First-principles data

rigid-ion Morse (force field) gives Al₂O₃ [No. 160] (+2.4% uniaxial strain along [0001]) a strain energy per atom of 4.613 meV/atom and a uniaxial stress σ (positive in tension) of 6.720 GPa.
PBE gives GaAlO₃ [No. 161] a volume per atom of 9.4 Å³/atom.
HSE06@PBE gives WMoO6 [P4mm] (+2% biaxial strain in the (001) plane) a calculated smallest direct gap of 1.766 eV.
PBE+D3(BJ) gives ordered SnS₁.₅Se₀.₅ [No. 6] a crystallographic density Dx of 4.921 g/cm³, an average nearest-neighbor distance of 2.603 Å, a cell length a of 5.855 Å, a b lattice parameter of 3.708 Å, a lattice parameter c of 6.413 Å and a β (conventional cell) of 90.00 °.
PBEsol gives Pb2TiSnO6 [Pmm2] (+0.75% biaxial strain in the (001) plane) a calculated smallest direct gap of 2.119 eV.
rev-vdW-DF2 predicts that ScGe₂SbSe₅ [No. 156] has a calculated smallest direct gap of 0.656 eV.
MACE-MPA-0+D3(BJ) (machine-learned potential) predicts that ScSi2TaO8 [I-4m2] (-2% uniaxial strain along [001]) has a strain energy per atom of 5.300 meV/atom and a uniaxial stress σ (positive in tension) of -8.082 GPa.
optB88-vdW gives GeBi₃SbTe₇ [No. 156] a volume per atom of 33.8 Å³/atom.
PBE0@PBE gives Ba2LaTaO6 [R-3] (at 8 GPa) a calculated smallest direct gap of 6.388 eV.
HSE06 predicts that rock-salt LiCl (-1% biaxial strain in the (001) plane) has a calculated smallest direct gap of 8.030 eV. Experimentally, unstrained LiCl (Fm-3m) has a band gap of 9.4 eV.
PBE+D3(BJ) gives WMo₂ReS₈ [No. 187] a cell length a of 3.148 Å, a lattice parameter c of 24.02 Å, a crystallographic density Dx of 6.593 g/cm³ and an average nearest-neighbor distance of 2.401 Å.
SevenNet-l3i5 (machine-learned potential) predicts that Ba₃HfZr₂O₉ [No. 123] has a formation energy of -3.28 eV atom⁻¹.